Simulation summary

Crystal & Space group & Case & Method & Result & experiment \\
\hline
TiMnCoSn & F-43m, no. 216 & -1.5% biaxial strain in the (001) plane & HISS & lowest zone-center optical phonon frequency (negative if imaginary) 239.9 cm-1 & - \\
MgNb$_2$Ti & P4/mmm, no. 123 & on the lattice of MgZr2Ti & r²SCAN & lowest zone-center optical phonon frequency (negative if imaginary) 69.99 cm-1 & - \\
ordered Hf$_{1.5}$Zr$_{0.5}$CS & P3m1, no. 156 & - & LDA & computed energy gap 0.0 eV & - \\
SrCu$_2$Sn$_2$ & C2/m, no. 12 & +2% uniaxial strain along [001] & r2SCAN+D3(BJ) & computed energy gap 0.0 eV & - \\
Rb$_2$PtF$_4$Cl$_2$ & I4/mmm, no. 139 & on the lattice of Cs2PtF4Cl2 & TPSS & computed minimum direct energy gap 2.222 eV & - \\
InGaAlAs$_3$ & Cc, no. 9 & on the lattice of InGaAlP3 & HSE06 & computed minimum direct energy gap 2.235 eV & - \\
LaCuGa$_2$ & R-3m, no. 166 & on the lattice of LaAuGa2 & LDA & D(E) averaged from about 0.2 eV below to about 0.2 eV above E$_F$ 0.501 states/eV per atom; avg. Fermi velocity v$_F$ 5.030 10⁵ m/s & - \\
ordered ZnSn$_{0.5}$Si$_{0.5}$N$_2$ & I-4, no. 82 & - & r2SCAN+D3(BJ) & enthalpy of formation -0.5 eV atom⁻¹ & - \\
NiS2 & P-3m1 & - & r2SCAN+rVV10 & lowest zone-center optical phonon frequency (negative if imaginary) 253.9 cm-1 & - \\
FeNiCo2Ge8 & Immm & - & PBEsol & incompressibility 119 GPa & - \\
SrPt$_2$ZnCd & I-4m2, no. 119 & on the lattice of SrPt2ZnIn & r²SCAN & electrical resistivity at 300 K 14 micro-ohm cm & - \\
CaMg$_5$As$_4$ & P-3m1, no. 164 & - & r²SCAN & enthalpy of formation -1.0 eV atom⁻¹ & - \\
Nb5Ru & Cmmm & - & LDA & D(E) averaged from about 0.2 eV below to about 0.2 eV above E$_F$ 0.768 states/eV per atom & - \\
wurtz-stannite AgCd$_2$GaSe$_4$ & Pmn2$_1$, no. 31 & - & DSH & computed energy gap 2.0 eV & band gap 1.7 eV (293 K, optical absorption edge) \\
SNF & P-42$_1$c, no. 114 & - & rVV10 & lowest zone-center optical phonon frequency (negative if imaginary) 48.50 cm-1 & - \\
TaIrSi & F-43m, no. 216 & -0.75% biaxial strain in the (001) plane & PET-MAD-S 1.6 (machine-learned potential) & elastic strain energy 1.876 meV/atom; average in-plane stress (tensile positive) -2.224 GPa & - \\